Measurements on Na2Zn3(SeO3)4 (C2/c) find a volume of 14.16 Å³/atom (293 K, diffraction). According to PBE+D3, monoclinic Na$_2$Zn$_3$(SeO$_3$)$_4$ (C2/c) has a volume per atom of 14.3 Å³/atom.
According to PBE0, hexagonal close-packed zinc (remark: the same as without the splitting, since it has no polar mode) has a highest phonon frequency as q → 0 including the nonanalytic term of 131 cm⁻¹.
At the hybrid DFT (HSE06) level, scheelite-type europium(II) tungstate shows a volume per atom of 14.8 Å³/atom.
In the lab, InF3 (R-3c) shows a volume of 15.19 Å³/atom (diffraction). According to revPBE+D3, rhombohedral indium(III) fluoride (R$\bar{3}$c) has a volume per atom of 15.3 Å³/atom.
In experiments on MgTe (P63mc), the volume is 33.00 Å³/atom (diffraction). According to PBE+D3, wurtzite MgTe (P63mc) has a volume per atom of 33.0 Å³/atom.
Experimentally, Co2MnSn (Fm-3m) has an ordered moment of 0.75 μB (L2_1, for Co) and an ordered moment of 4 μB (L2_1, for Mn). According to BEEF-vdW, Heusler Co$_2$MnSn has a m$_{spin}$(Co) of 1.01 Bohr magnetons and a m$_{spin}$(Mn) of 3.25 Bohr magnetons.
At the B3LYP level, monoclinic KLuW shows a calculated smallest direct band-gap energy E$_g$,dir of 5.38 eV.
Experimentally, Ba3MgSb2O9 (P63/mmc) has a volume of 14.21 Å³/atom (diffraction). According to PBE+D3, 6H-perovskite Ba$_3$MgSb$_2$O$_9$ has a volume per atom of 14.4 Å³/atom.
At the DFT (r2SCAN) level, orthorhombic KGaSnSe$_4$ (I222) shows a volume per atom of 31.8 Å³/atom.
In experiments on Ba3V2O8 (R-3m), a = 5.785, c = 21.317 Å (powder X-ray diffraction). According to LAK, Ba3V2O8 (R-3m) has a cell parameter a of 5.845 Å and a unit-cell edge length c of 21.493 Å.
When Mg2Pb (Fm-3m) is measured, the C44 is 30.9 GPa. At the DFT (r2SCAN) level, cubic magnesium plumbide (Fm$\bar{3}$m) shows a c$_{33}$ of 81.1 GPa, a c$_{44}$ of 36.9 GPa and a c$_{66}$ of 36.9 GPa.
At the HSEsol level, MnGeP2 (I-42d) shows a calculated smallest direct band-gap energy E$_g$,dir of 2.29 eV.
According to rVV10, hexagonal YCo$_3$B$_2$ (P6/mmm) has an enthalpy of formation of -0.45 eV/atom.
Experiment gives Mn2Sb (P4/nmm) a formation enthalpy of -7.8 kcal/mol (298 K). According to MACE-MPA-0 (a learned potential that was trained on PBE), at its own relaxed structure and not DFT's, tetragonal dimanganese antimonide (P4/nmm) has an enthalpy of formation of 0.10 eV/atom.
At the DFT (r2SCAN) level, C15 LaRu$_2$ (Fd$\bar{3}$m) shows a net magnetization of 0.10 Bohr magnetons per atom.
Experimentally, CeO2 (Fm-3m) has a = 5.411 Å (cerianite). According to r2SCANh, ceria (CeO2) (Fm-3m) has a cell parameter a of 5.416 Å.
Experimentally, Cs2AgBiBr6 (Fm-3m) has a band gap of 2.19 eV (elpasolite (double perovskite), powder, indirect). According to HSEsol, cubic CABB (Fm$\bar{3}$m) has a calculated electronic band gap of 1.98 eV.
As measured, ZrB2 (P6/mmm) has a shear modulus of 220 GPa (ceramic, >95% dense), a Young's modulus of 489 GPa (AlB2 type (C32), ceramic, 99.8% dense), a Poisson's ratio of 0.15 (hexagonal), a C11 of 568 GPa (hexagonal), a C12 of 56.9 GPa (single crystal, 300 K) and a C13 of 121 GPa (hexagonal). According to optB88-vdW, AlB2-type ZrB2 (P6/mmm) has an aggregate shear modulus of 223 GPa, an isotropic modulus of elasticity E of 509 GPa, an aggregate Poisson's ratio of 0.141, a c$_{11}$ of 547 GPa, a c$_{12}$ of 61.1 GPa and a c$_{13}$ of 124 GPa.
At the B3LYP level, ilmenite nickel(II) titanate (remark: the highest polar mode's) shows an ω$_{TO}$(Γ) of 687 cm⁻¹.
According to OFR2, orthorhombic dicalcium germanide (Pnma) has a calculated smallest direct band-gap energy E$_g$,dir of 0.52 eV.
In experiments on Ba2MgWO6 (Fm-3m), a = 8.098 Å. At the AM05 level, double perovskite Ba2MgWO6 (Fm-3m) shows a cell parameter a of 8.090 Å.
Measurements on ZrNi5 (F-43m) find a Debye temperature of 485 K (AuBe5 type). According to optB86b-vdW, AuBe5-type ZrNi$_5$ has a longitudinal acoustic velocity (v$_L$) of 6.07 km/s, a shear sound velocity of 3.25 km/s and a Debye temperature (Θ$_D$) of 468 K.
Experimentally, ZrI3 (phase not stated) has a formation enthalpy of -397.48 kJ/mol (298 K). According to vdW-DF2, orthorhombic zirconium triiodide (Pmmn) has an enthalpy of formation of -0.97 eV/atom.
According to DFT (LDA), rock-salt samarium monotelluride (Fm$\bar{3}$m) (4f states included as valence states) has a volume per atom of 30.8 Å³/atom.